Computed values

Compound & Space group & System & Theory & Remark & Result & experimental value \\
\hline
PrMo2Si2C & P4/mmm & -2.25% biaxial strain in the (001) plane, other dimensions held & DFT (r2SCAN) & - & electronic density of states near the Fermi level (within about 0.2 eV) 0.453 states/eV per atom; energy difference ΔE with respect to the unstrained lattice 26.75 meV atom⁻¹; average in-plane stress (tensile positive) -12.39 GPa & - \\
PtAgIr6 & P4/mmm & - & hybrid DFT (HSE06) & - & C33 477.5 GPa; C44 156.1 GPa; Hill-averaged Poisson ratio 0.314; longitudinal sound velocity vl (polycrystalline) 4.931 km/s; S-wave velocity of the polycrystalline material 2.569 km/s; θD^el 351.3 K & - \\
Li₅IrO₄ & C2/m & - & DFT (LDA) & - & V/N 9.6 Å³ per atom & - \\
MgCd₆ZnS₈ & P-42m & external pressure of 4 GPa & DFT-PBEsol & - & computed band-gap energy 1.52 eV & - \\
rock-salt mercury(II) oxide & Fm-3m & external pressure of 16 GPa & DFT (r2SCAN) & - & V/N 13.2 Å³ per atom & HgO (Imm2) at ambient pressure: volume = 16.13 Å³/atom (diffraction) \\
Cu₂ZrS₃ & P2₁/m & - & rVV10 & - & minimum optical phonon frequency ω_min at the Γ point (imaginary modes negative) 15.52 cm-1 & - \\
PdAuIn & I4mm & -1.5% uniaxial strain along [001] & r2SCAN+rVV10 & - & computed band-gap energy 0.00 eV & - \\
C15 HfNi2 & Fd-3m & - & DFT (r2SCAN) & - & electronic density of states near the Fermi level (within about 0.2 eV) 0.561 states/eV per atom; modulus of rigidity (Hill average) 94.32 GPa; polycrystalline Young's modulus (Hill) 243.6 GPa; C11 308.1 GPa; C12 137.6 GPa; C44 100.9 GPa & - \\
LaOs₂In₂B & P4/mmm & - & PET-OMat-S (machine-learned potential) & - & V/N 19.1 Å³ per atom & - \\
Ni₂V₂O₇ (nickel pyrovanadate) & C2/c & - & hybrid DFT (HSE06) & not the ground state; doubtful & harmonic mean of the directional hole effective masses 2.174 mₑ & - \\
Pb₄SnSe₂Te₃ & R-3m & ε_biax = +0.75% in the (0001) plane & hybrid DFT (HSE06) & - & computed band-gap energy 0.65 eV & - \\
Cu₃Li & Pm-3m & - & DFT-PBEsol & - & bulk elastic modulus 108 GPa & - \\
Cd2Hg2S3Se & Pm & - & PET-MAD-S 1.6 (machine-learned potential) & - & minimum optical phonon frequency ω_min at the Γ point (imaginary modes negative) 20.01 cm-1 & - \\
Hf₃B₂ & P4/mbm & - & DFT (r2SCAN) & - & formation enthalpy -0.48 eV per atom & - \\
XeC2O4F2 & C2/m & at 1.5 GPa & SCAN+rVV10 & doubtful & harmonic mean of the directional hole effective masses 3.529 mₑ & - \\
In₆N₄PAs & P3m1 & ε_biax = +2% in the (0001) plane & hybrid DFT (HSE06) & - & computed band-gap energy 0.00 eV & - \\
BeCN₂ & I-42d & - & DFT-PBEsol & - & V/N 9.3 Å³ per atom & - \\
Ba5BiPO2 & Cm & - & SevenNet-0+D3(BJ) (machine-learned potential) & - & modulus of rigidity (Hill average) 15.83 GPa; polycrystalline Young's modulus (Hill) 41.14 GPa; Hill-averaged Poisson ratio 0.299; longitudinal sound velocity vl (polycrystalline) 3.195 km/s; S-wave velocity of the polycrystalline material 1.710 km/s; θD^el 177.9 K & - \\
A15 trivanadium silicide & Pm-3n & +1% [110] uniaxial strain, lateral dimensions fixed & DFT (r2SCAN) & - & electronic density of states near the Fermi level (within about 0.2 eV) 1.433 states/eV per atom; energy difference ΔE with respect to the unstrained lattice 0.915 meV atom⁻¹; uniaxial stress σ (positive in tension) 2.736 GPa & - \\
Al₇As₄Sb₃ & R3 & uniaxially strained by +1.6% along [0001] & DFT-PBEsol & - & harmonic mean of the directional hole effective masses 0.207 mₑ; energy difference ΔE with respect to the unstrained lattice 2.130 meV atom⁻¹; uniaxial stress σ (positive in tension) 1.712 GPa & - \\
Cd2ZnSSe2 & Cmc21 & +2.4% uniaxial strain along [100], other dimensions held & DFT-PBEsol & - & harmonic mean of the directional hole effective masses 0.247 mₑ; energy difference ΔE with respect to the unstrained lattice 3.336 meV atom⁻¹; uniaxial stress σ (positive in tension) 2.021 GPa & - \\
TaW₄ & I4/m & - & DFT (r2SCAN) & - & C33 505.8 GPa; C44 125.9 GPa; Hill-averaged Poisson ratio 0.299; longitudinal sound velocity vl (polycrystalline) 5.051 km/s; S-wave velocity of the polycrystalline material 2.706 km/s; θD^el 355.3 K & Ta0.20W0.80 (alloy, A2 (bcc), Im-3m): Debye temperature = 354 K (calorimetric, low-temperature limit) \\
NaHg & R-3m & - & rSCAN & doubtful: it includes the strain energy of another functional's geometry & energy relative to the Cmcm phase 95.46 meV atom⁻¹ & - \\
TiW₂Al₅ & P4/mmm & uniaxially strained by +1% along [110] & DFT (r2SCAN) & - & V/N 15.2 Å³ per atom & - \\
SrV₂MoO₈ & C2/m & - & DFT (r2SCAN) & - & lattice parameter along the a axis 9.604 Å; cell parameter along the b axis 5.543 Å; c 6.760 Å; mass density 3.816 g/cm3; average nearest-neighbor distance ⟨dNN⟩ 1.808 Å; conventional unit cell angle β 90.03 deg & - \\
MgNi2Al & P63/mmc & - & DFT-PBEsol & - & electronic density of states near the Fermi level (within about 0.2 eV) 0.576 states/eV per atom; modulus of rigidity (Hill average) 53.69 GPa; polycrystalline Young's modulus (Hill) 137.8 GPa; energy relative to the P4/mmm phase 101.7 meV atom⁻¹; Hill-averaged Poisson ratio 0.283; longitudinal sound velocity vl (polycrystalline) 5.890 km/s & - \\
MoMn₃Pd₁₂ & P4/mmm & - & DFT (r2SCAN) & - & V/N 14.9 Å³ per atom & - \\
SrTi3O7 & P21/m & +1% uniaxial strain along [100] & DFT (r2SCAN) & - & lattice parameter along the a axis 6.710 Å; cell parameter along the b axis 3.800 Å; c 10.71 Å; mass density 4.215 g/cm3; average nearest-neighbor distance ⟨dNN⟩ 1.904 Å; shortest center-to-vertex distance in the O coordination polyhedron 1.772 Å & - \\
Cu₂HgSnS₃Se & Cm & - & PET-OMAD-S (machine-learned potential) & - & modulus of rigidity (Hill average) 21.45 GPa; polycrystalline Young's modulus (Hill) 58.20 GPa; Hill-averaged Poisson ratio 0.357; longitudinal sound velocity vl (polycrystalline) 4.014 km/s; S-wave velocity of the polycrystalline material 1.894 km/s; θD^el 227.9 K & - \\
CoPt₂Cu₃ & Pmmm & ε_biax = +1.5% in the (001) plane & r2SCAN-L & - & computed band-gap energy 0.00 eV & - \\
Zr₂TiPtS₈ & P2/m & uniaxially strained by +2.4% along [010] & r2SCAN+D3(BJ) & - & V/N 21.1 Å³ per atom & - \\
C8H18N2O4 & C2/m & at 2 GPa & vdW-DF & - & V/N 7.9 Å³ per atom & C8H18N2O4 (C2/m) at ambient pressure: volume = 8.38 Å³/atom (298 K, diffraction) \\